| compound | symmetry | system | method | remark | atomic volume [Å^3/atom] | observed |
|---|---|---|---|---|---|---|
| GaLiFr2As2 | Ibam, no. 72 | - | r2SCAN+rVV10 | - | 30.0 | - |
| Ni2Fe3SnP6O24 | R3, no. 146 | - | r2SCAN meta-GGA | - | 12.0 | - |
| CuCaP2O7 | P21/c, no. 14 | - | r2SCAN meta-GGA | - | 11.8 | volume 11.77 Å³/atom (diffraction) |
| Rh0.746Co0.254 | Fm-3m, no. 225 | random alloy | r2SCAN meta-GGA | - | 13.2 | - |
| Tl3As2Br9 | Cm, no. 8 | - | r2SCAN+rVV10 | - | 31.1 | - |
| Ca4Bi1.467P0.533O | I4/mmm, no. 139 | random alloy | r2SCAN+rVV10 | - | 24.9 | - |
| Fe0.25Ti0.75B | Pnma, no. 62 | random alloy | r2SCAN meta-GGA | - | 10.0 | - |
| CaFe0.25Mo0.75O3 | Pnma, no. 62 | random alloy | r2SCAN+U | One of its two starts of the spins gave no result, and may have been far lower, so its energies are only upper limits | 11.8 | - |
| Mg0.114Cd0.886Te | F-43m, no. 216 | random alloy | r2SCAN+rVV10 | - | 34.5 | - |
| BiLaBa2O6 | C2/m, no. 12 | - | r2SCAN meta-GGA | - | 17.1 | - |
| MnPrO3 | Pnma, no. 62 | - | r2SCAN meta-GGA | - | 11.9 | volume 12.01 Å³/atom (diffraction) |
| layered perovskite MoSr2O4 | I4/mmm, no. 139 | - | r2SCAN meta-GGA | - | 14.2 | - |
| Sb2Te3 | C2/m, no. 12 | - | r2SCAN+rVV10 | - | 33.2 | Sb2Te3 (R-3m): volume 31.97 Å³/atom (302 K, diffraction) |
| BaSrCuO3 | Immm, no. 71 | random alloy | r2SCAN meta-GGA | - | 15.8 | - |
| BaZr0.75Mo0.25O3 | Pm-3m, no. 221 | random alloy | r2SCAN+U | - | 14.6 | - |
| Sn0.359W0.641S2 | R3m, no. 160 | random alloy | r2SCAN+rVV10 | The semilocal gap was 0.05 eV narrower at other k-points than at the end members' valleys, so the gap is too wide by about that | 20.1 | - |
| ScTe | P63/mmc, no. 194 | - | r2SCAN meta-GGA | - | 25.4 | volume 24.71 Å³/atom (293 K, diffraction) |
| Sn2Bi2S5 | P-3m1, no. 164 | - | r2SCAN+rVV10 | - | 25.3 | - |
| MoS0.743Se1.257 | R3m | random alloy | r2SCAN+rVV10 | - | 19.8 | - |
| ordered Cd0.2Zn0.8Se | I-4m2, no. 119 | - | r2SCAN meta-GGA | - | 23.9 | - |
| Tb0.25Nb0.75B2 | P6/mmm, no. 191 | random alloy | r2SCAN meta-GGA | - | 9.8 | - |
| CaSn0.625V0.375O3 | Pnma, no. 62 | random alloy | r2SCAN+U | - | 11.8 | - |
| SbPS | P1 | - | r2SCAN+rVV10 | - | 26.4 | - |
| Ge0.067Hg0.933Te | F-43m, no. 216 | random alloy | r2SCAN+rVV10 | - | 34.5 | - |